Ba3Si6N4O9 (space group P3), +1.5% biaxial strain in the (0001) plane by GGA-PBEsol → perpendicular strain ε_⊥ along the (0001) normal -1.163 %
orthorhombic SnIn2NiAu4 (space group Pmm2, #25) by GGA-PBEsol → ρ 13.04 g/cm3, mean nearest-neighbour (NN) spacing 2.724 Å, length of lattice vector a 3.378 Å, b-axis length 4.306 Å, c 10.46 Å, ⟨d⟩ from the Ni site to its 7 NNs 2.754 Å
tetragonal TiPbO3 by HSEsol → calculated minimum direct band gap 3.462 eV
rhombohedral FeInO3 (space group R3c, #161), no spin by LDA → cell volume per atom 9.8 A^3/atom [observed: FeInO3 (P63/mmc): volume 11.67 Å³/atom (296 K, diffraction)]
WMoSTe3 (space group Pmc21), +3% biaxial strain in the (001) plane by rev-vdW-DF2 → calculated minimum direct band gap 0.738 eV
alpha-cristobalite SiO2 (space group P4_12_12, #92) by r²SCAN → calculated minimum direct band gap 6.333 eV [observed: SiO2 (P42/mnm): optical gap 8.75 eV (single crystal, 290 K, optical absorption threshold)]
cubic TiBaO3 (space group Pm-3m, #221), on the lattice of BaSnO3 by GGA-PBEsol → B_0 108 GPa [observed: unstrained TiBaO3 (cubic perovskite, Pm-3m): bulk modulus 200 GPa]
tetragonal Bi2GaAl (space group P4/mmm, #123) by PET-OMAD-S (machine-learned potential) → Hill shear modulus 10.47 GPa, VRH-averaged elastic modulus E 29.33 GPa, single-crystal elastic constant C11 69.13 GPa, single-crystal elastic constant C12 51.97 GPa, single-crystal elastic constant C13 43.80 GPa, single-crystal elastic constant C33 47.15 GPa
tetragonal TaBa2ScO6 (space group P4/mmm, #123), P4/mmm order with 33% unlike pairs by HSE06 (remark: doubtful: it includes the strain energy of another functional's geometry) → energy difference ΔE with respect to the Pmm2 ordered configuration 1.835 meV atom⁻¹
trigonal NbZrHfN3 (space group P-3m1, #164), -1% uniaxial strain along [11-20] by GGA-PBE → calculated VBM–CBM gap 0.00 eV
L12 Pd3Sc by GGA-PBE → cell volume per atom 16.1 A^3/atom [observed: volume 15.50 Å³/atom (diffraction)]
CuPt-ordered GaInP2, at 1.5 GPa by AM05 (remark: without LO-TO splitting) → highest optical phonon frequency at Γ 362 cm-1 [observed: GaInP2 (alloy, F-43m) at ambient pressure: highest zone-centre phonon 372 cm⁻¹ (infrared transmission)]